Calculated properties

Compound, Symmetry, Case, Theory, Average volume per atom [Å³ per atom], measured
Cd3Se4Sr, #221, -, PET-OMat-S (machine-learned potential), 26, -
FeNi3, #166, +1% uniaxial strain along [11-20], PBEsol, 11, unstrained FeNi3 (Pm-3m): volume = 11.14 Å³/atom (diffraction)
Fe2Ni, #139, -, PET-OMat-S (machine-learned potential), 11, -
Hf2Na2O5, #123, -, LDA, 13, -
Ga4P3As, R3m, -, PBE, 22, -
beta-trisilicon tetranitride, -, started as P63, PBEsol, 10, volume = 10.42 Å³/atom (diffraction)
trigonal tellurium, -, +1% biaxial strain in the (0001) plane, r²SCAN, 37, unstrained Te (P3221): volume = 33.77 Å³/atom (diffraction)
Ga2In2Se3Te, #8, +3% biaxial strain in the (100) plane, PET-OMAD-S+D3(BJ) (machine-learned potential), 27, -
BaFe2Se4, P6322, -, PBEsol, 28, -
hexagonal-diamond germanium, #194, +1% uniaxial strain along [11-20], PET-MAD-S 1.6 (machine-learned potential), 23, "unstrained Ge (Fd-3m): volume = 22.64 Å³/atom (298 K, diffraction)"
θ-aluminium oxide, #12, +0.8% biaxial strain in the (001) plane, PBE, 10, unstrained Al2O3 (C2/m): volume = 9.37 Å³/atom (diffraction)
AlGeNd, #109, -, LAK, 23, -
ordered Sn0.75Ge0.25O2, #71, +1% biaxial strain in the (100) plane, SevenNet-l3i5+D3(BJ) (machine-learned potential), 12, -
C54 titanium disilicide, -, -, r²SCAN, 14, volume = 14.14 Å³/atom (diffraction)
Li2MgO6Si2, #148, at 9 GPa, PET-OMAD-S (machine-learned potential), 8, -
titanium(IV) oxide, #227, at 4.5 GPa, GFN1-xTB (tight binding), 20, TiO2 (P42/mnm) at ambient pressure: volume = 10.41 Å³/atom (diffraction)
Ga2AlP3, Cmc21, +1.6% biaxial strain in the (100) plane, GFN1-xTB (tight binding), 23, -
Al3Ga2InN6, #156, -1.6% biaxial strain in the (10-10) plane, r²SCAN, 11, -
LaF3, Pnma, +1% uniaxial strain along [100], PET-OMat-S (machine-learned potential), 15, unstrained LaF3 (P-3c1): volume = 13.74 Å³/atom (diffraction)
Al2Ga2InSb5, #8, -, PET-MAD-S 1.6+D3(BJ) (machine-learned potential), 30, -
ordered AlP0.6As0.4, #160, +4.5% biaxial strain in the (0001) plane, GFN1-xTB (tight binding), 23, -
ordered Ge0.75Si0.25, #166, +2% biaxial strain in the (0001) plane, SevenNet-0 (machine-learned potential), 23, -
GeO6Si2, #21, -1% uniaxial strain along [100], PET-OMat-S (machine-learned potential), 15, -
ordered Sn0.5Ge0.5Se2, #82, -, r²SCAN, 30, -